First-principles data

- Ta₃Co₃Cu₄ (P3m1): r2SCAN cell volume per atom 14 Å^3/atom
- MoFeIr2 (Pmmm): SevenNet-0 (machine-learned potential) (remark: not the ground state) cell volume per atom 14 Å^3/atom
- MnFeCo4Ga2 (R3m), R3m order with 50% unlike pairs: MACE-MPA-0 (machine-learned potential) cell volume per atom 12 Å^3/atom
- Ni₇Ge₂Si₂ (P3m1), external pressure of 6 GPa: MACE-MPA-0 (machine-learned potential) cell volume per atom 12 Å^3/atom
- InAl4As4Sb (R3m), -0.5% biaxial strain in the (0001) plane: GFN1-xTB (tight binding) cell volume per atom 23 Å^3/atom
- Gd2Pd6In (P-3m1), -1.5% uniaxial strain along [0001]: PBEsol cell volume per atom 18 Å^3/atom
- D019 Ni₃Sn, +1% uniaxial deformation along [0001]: PBEsol cell volume per atom 12 Å^3/atom; vs observed: unstrained Ni3Sn (P63/mmc): volume = 12.89 Å³/atom (diffraction)
- BaCaHgP₂ (P1), P1 chemical order, 50% hetero-pairs: PET-MAD-S 1.6+D3(BJ) (machine-learned potential) cell volume per atom 27 Å^3/atom
- Na₄UO₅ (I4/m): r2SCAN cell volume per atom 13 Å^3/atom
- MgPb₄SSe₄ (I4/m), external pressure of 1.5 GPa: HSE06 cell volume per atom 26 Å^3/atom
- rubidium (I4/mmm): PET-OMat-S (machine-learned potential) cell volume per atom 90 Å^3/atom; vs observed: Rb (Im-3m): volume = 88.14 Å³/atom (77 K, diffraction)
- Fe₃Cu (Fm3̄m): MACE-MPA-0 (machine-learned potential) cell volume per atom 12 Å^3/atom
- NaLi₂Rh₃S₆ (R3̄), +0.8% uniaxial deformation along [0001]: HSE06 cell volume per atom 16 Å^3/atom
- Zr5Ni4Al (P4/m), +0.8% uniaxial strain along [110]: r2SCAN cell volume per atom 17 Å^3/atom
- CuPt-ordered InAs₀.₅Sb₀.₅ (R3m): PBEsol cell volume per atom 31 Å^3/atom
- ErTiSi (P4/nmm): PBEsol cell volume per atom 20 Å^3/atom
- Y₂Co₄In₃ (P3̄m1): r2SCAN cell volume per atom 18 Å^3/atom
- HfTi₇N₈O₄ (Imm2): PBEsol cell volume per atom 14 Å^3/atom
- BAl3SbAs3 (P3m1): LDA cell volume per atom 21 Å^3/atom
- Co₃Pd₅ (P4/mmm), -3% isotropic strain within the (001) plane: MEAM (force field) cell volume per atom 13 Å^3/atom
- Gd₃SnN (Pm3̄m): MACE-MPA-0 (machine-learned potential) cell volume per atom 23 Å^3/atom
- B₇N₃P₃As (Imm2), external pressure of 12 GPa: PET-OMat-S (machine-learned potential) cell volume per atom 9 Å^3/atom
- Zn₆STeSe₄ (C2/m): PBEsol cell volume per atom 19 Å^3/atom
- VCuAl (P4/nmm), -1% isotropic strain within the (100) plane: r2SCAN cell volume per atom 13 Å^3/atom